r2SCAN+rVV10 predicts that the TlInSe₂(1 0 1) surface (space group I4/mcm, no. 140) (film 5.1 angstroms in thickness) has a calculated min. direct gap of 2.070 eV. Measurements on TlInSe2 (TlSe type, I4/mcm) find a smallest direct gap of 1.36 eV (single crystal, forbidden direct transition, extrapolated to zero pressure, optical absorption).

AM05 gives the β-BaZn₂As₂(1 0 1) surface (film 3.9 angstroms in thickness) a calculated min. direct gap of 0.857 eV.

GGA-PBE predicts that ordered PbSe₀.₅Te₀.₅ (space group R3̄m, no. 166) has a calculated min. direct gap of 0.643 eV. In the lab, PbSe0.5Te0.5 (alloy, Fm-3m) shows a band gap of 0.3 eV (300 K, optical gap).

GGA-PBE predicts that HfSnO₄ (space group Cmmm, no. 65) has a calculated min. direct gap of 2.388 eV.

r2SCAN+rVV10 predicts that a 2D form of ordered SnTe₀.₅SSe₀.₅ (space group Cm, no. 8) (2L) (remark: doubtful: the gap is so narrow that the bands may be crossed or inverted) has a calculated min. direct gap of 0.153 eV.

GLLB-SC gives the In₂O₃(0001) surface (space group P3₁21, no. 152) (film 9.8 angstroms in thickness) a calculated min. direct gap of 2.240 eV. Experimentally, bulk In2O3 (cubic, Ia-3) has a band gap of 2.8 eV.

PBE+D3(BJ) predicts that the (11-20) surface of CuPt-ordered InGaAs2 (space group R3m) (8.3 Å film) has a calculated min. direct gap of 1.029 eV. When bulk Ga0.5In0.5As (alloy, F-43m) is measured, the band gap is 0.75 eV.

HSE03 predicts that MgZnO2 (space group Cm) has a calculated min. direct gap of 3.515 eV. When MgZnO2 (alloy, P63mc) is measured, the band gap is 4.5 eV (film).

HSE predicts that the zinc-blende Si₀.₅Ge₀.₅(1 1 0) surface (H-terminated 7.9 Å slab) has a calculated min. direct gap of 1.917 eV.

PBE0@PBE gives the AlN(1 1 0) surface (space group Fm3̄m, no. 225) (film 17.2 angstroms in thickness) a calculated min. direct gap of 3.188 eV. Experimentally, AlN (F-43m) has a smallest direct gap of 5.93 eV (film, spectroscopic ellipsometry).

HSE06@PBE predicts that the BiYO₂Te(1 0 0) surface (space group I4mm, no. 107) (film 7.8 angstroms in thickness) has a calculated min. direct gap of 1.955 eV.

GGA-PBE predicts that the (10-10) surface of GaNbC2 (space group P63mc) (11.9 Å film) (remark: doubtful: the gap is so narrow that the bands may be crossed or inverted) has a calculated min. direct gap of 0.146 eV.

HSE06@PBE gives ZrSnSSe3 (space group Cm) a calculated min. direct gap of 1.475 eV.

rSCAN predicts that the (110) surface of antifluorite Li2S (space group Fm-3m) (8.1 Å film) has a calculated min. direct gap of 3.998 eV.

HSEsol gives the α-SnS(1 1 0) surface (space group Pnma, no. 62) (film 5.7 angstroms in thickness) a calculated min. direct gap of 1.623 eV. Experiment gives bulk SnS (orthorhombic, Pnma) a smallest direct gap of 1.3 eV (bulk).

HSE06@PBE predicts that a sheet of Pb3SnO4 (space group Pm) (2 layers) has a calculated min. direct gap of 2.583 eV.

r2SCAN+D3(BJ)-ATM gives AlTaO₄ (space group C2/m, no. 12) a calculated min. direct gap of 4.992 eV.

GGA-PBE gives the ordered Sc₀.₈In₀.₂N(1 1 0) surface (space group I4/mmm, no. 139) (film 4.6 angstroms in thickness) a calculated min. direct gap of 0.987 eV.

r2SCAN+D3(BJ) gives a 2D form of 3R-WS₂ (space group R3m, no. 160) (5L) a calculated min. direct gap of 1.737 eV. In the lab, bulk WS2 (3R, R3m) shows a smallest direct gap of 2.06 eV (77 K, A exciton transition energy, exciton binding not added).

HSE06@PBE gives the ordered Ge₀.₅Si₀.₅O₂(0 1 0) surface (space group Cc, no. 9) (film 8.9 angstroms in thickness) a calculated min. direct gap of 3.229 eV.

HSE06@PBE gives a thin (0001)-oriented layer of SrCd₂P₂ (~15 Å thick, indexed on the ordered crystal's axes, outermost Cd replaced by Pb) a calculated min. direct gap of 0.827 eV.

GGA-PBE predicts that a thin (112̄0)-oriented layer of ordered Ga₀.₅Al₀.₅As (approximately 10 Å thick, {110} in cubic notation, with phosphorus replacing the outermost arsenic) has a calculated min. direct gap of 1.024 eV.

HSE06@PBE gives the In₃P₂As(1 0 0) surface (space group I4̄m2, no. 119) (film 6.4 angstroms in thickness) a calculated min. direct gap of 1.568 eV.

HSE06@PBE predicts that the (001) surface of Na2CdSnS4 (space group I-42m) (6.6 Å film) has a calculated min. direct gap of 1.451 eV.